Measurements on KI (Fm-3m) find a formation enthalpy of -327.6 kJ/mol, or -1.698 eV/atom (NaCl type, 298 K). Within LAK, potassium iodide (Fm-3m) (remark: doubtful: it includes the strain energy of another functional's geometry) is found to have a formation energy of -1.8 eV per atom.
Within LDA, P<sub>S</sub> in a sheet of germanium monosulfide (site fraction 1/16) (remark: doubtful) is found to have a net spin moment of the cell of 0.489 μB and a largest spin moment on one atom of 0.106 μB.
Within SCAN, O<sub>N</sub> (site 1 of 8) in Ge<sub>2</sub>N<sub>4</sub>Si (Pm) (site fraction 1/16) is found to have a net spin moment of the cell of 1 μB and a largest spin moment on one atom of 0.301 μB.
Within PBEsol, dimanganese antimonide(100) surface (P4/nmm) (3.9 Å thick layer) (remark: not the ground state) is found to have a magnetic moment of 2.2 μB per atom.
ordered AlP<sub>0.8</sub>As<sub>0.2</sub> (R3m) was studied in PET-OMat-S (machine-learned potential), where its lowest optical phonon at the zone centre (negative if imaginary) equals 61.53 cm⁻¹.
Within r2SCAN, V<sub>Bi</sub>[0] (site 1 of 3) in platinum dibismuthide (P31m) (supercell of 27 atoms, under platinum-rich conditions) is found to have a formation energy of 0.8 eV.
CoFe<sub>7</sub> (Im-3m) was studied in PBE, where its lattice constant a equals 5.691 Å.
MoS<sub>4</sub>Ti (Cm) was studied in PBEsol, where its density of states within about 0.4 eV of the Fermi level equals 0.292 states/eV per atom.
Within PBE, In<sub>Si</sub> (next to 4 Si) in CSi<sub>6</sub>Sn (P-42m) (In doping level: 8.33%) is found to have a lattice constant c of 5.334 Å, a mean distance from the doped site to its 4 nearest neighbours of 2.558 Å and a change in volume per atom of 3.706 %.
Within PBE+D3(BJ), a sheet of TaWS4 (Cm) (2 layers) is found to have a work function of 5.7 eV.
HfN<sub>6</sub>Zr<sub>5</sub>(100) surface (C2/m) (20.7 Å thick layer) was studied in PBE, where its work function equals 2.2 eV.
In experiments on HfO2 (P21/c), the volume is 11.53 Å³/atom (diffraction). Within PW91, hafnium oxide (Pca2<sub>1</sub>) is found to have a volume of 11 Å³ per atom.
Within PBE+D3(BJ), W<sub>Mo</sub>[0] (site 2 of 3) in Mo<sub>3</sub>S<sub>6</sub>Se<sub>2</sub>W (P3m1) (36-atom simulation cell) is found to have a computed widest gap near the Fermi level of 0.423 eV and a computed gap between filled and empty levels of 0.423 eV.
Within PBE, N<sub>O</sub> (next to 6 Mg) in ordered Mg<sub>0.75</sub>Zn<sub>0.25</sub>O (Pm-3m) (site fraction 1/16) is found to have a lattice constant a of 4.285 Å, a mean distance from the doped site to its 6 nearest neighbours of 2.143 Å and a change in volume per atom of 0.683 %.
CdPbTe<sub>2</sub>(10-10) surface (R-3m) (5.2 Å thick layer) was studied in MACE-MPA-0 (machine-learned potential), where its surface energy equals 0.2 J/m².
Li<sub>i</sub>[0] in AlGa<sub>4</sub>InN<sub>6</sub> (P3m1) (36-atom simulation cell) was studied in PBE, where its largest shift of a host atom equals 0.122 Å.
Within MACE-MPA-0 (machine-learned potential), AgAu<sub>2</sub>Pd(11-20) surface (P-6m2) (8.7 Å thick layer) is found to have a surface energy of 1.0 J/m².
Within r2SCAN, Ag<sub>2</sub>Al<sub>3</sub>(001) surface (C2/m) (5.0 Å thick layer) (remark: doubtful: it includes the strain energy of another functional's geometry) is found to have a surface energy of 1.0 J/m².
TaW<sub>6</sub>(010) surface (Fmmm) (11.2 Å thick layer) was studied in r2SCAN, where its density of states within about 0.2 eV of the Fermi level equals 0.618 states/eV per atom.
B4P3N (P-43m) was studied in HSE06@PBE, where its computed band gap equals 1.4 eV.
Within LDA, As<sub>4</sub>FeNi(11-20) surface (R-3m) (4.1 Å thick layer) (remark: doubtful) is found to have a computed band gap of 0.0 eV.
An isolated sheet of ordered HfS<sub>1.5</sub>Se<sub>0.5</sub> (Cm) (2-layer-thick film) was studied in PBEsol+D3(BJ), where its cleavage energy equals 0.7 J/m².
Within PBEsol, the (10-10) surface of ZrOs2 (P63/mmc) (13.4 Å film) is found to have a work function of 4.0 eV.
Hf4TiSnSi2O16 (P-4m2) was studied in LDA, where its bulk modulus equals 230 GPa.
Within MACE-MPA-0 (machine-learned potential), V<sub>In</sub>[0] (site 2 of 3) in ordered In<sub>1.5</sub>Ga<sub>0.5</sub>O<sub>3</sub> (R3) (40-atom cell, chemical potentials of the pure elements) is found to have a formation energy of 7.4 eV.
Within PBE+D3(BJ), an isolated sheet of AsP<sub>2</sub>Sb (P1) (1 ML) (remark: doubtful) is found to have an ionization energy of 3.8 eV.
An isolated sheet of GeSe<sub>6</sub>Sn<sub>2</sub> (P-31m) (3-layer-thick film) was studied in HSE06@PBE, where its electron affinity equals 5.3 eV.
ordered PbS<sub>0.5</sub>Te<sub>0.5</sub>(11-20) surface (R-3m) (8.7 Å thick layer) was studied in LDA (remark: doubtful: it includes the strain energy of another functional's geometry), where its surface energy equals 0.5 J/m².
A (001) film of ZrC (about 9 Å thick, with Hf for the outermost Zr) was studied in PBEsol, where its density of states within about 0.2 eV of the Fermi level equals 0.169 states/eV per atom.
Experimentally, HfSe2 (P-3m1) has a band gap of 1.13 eV (n-type). Within LDA, a sheet of 1T-HfSe2 (P-3m1) (4 layers) is found to have a computed band gap of 0.3 eV.
Within PET-OMat-S (machine-learned potential), the (100) surface of C54 TiGe2 (Fddd) (6.2 Å film) is found to have a surface energy of 1.5 J/m².
Mo<sub>Mn</sub> in manganese diboride (P6/mmm) (site fraction 1/8) was studied in r2SCAN (remark: doubtful: it includes the strain energy of another functional's geometry), where its substitution energy equals 0.5 eV.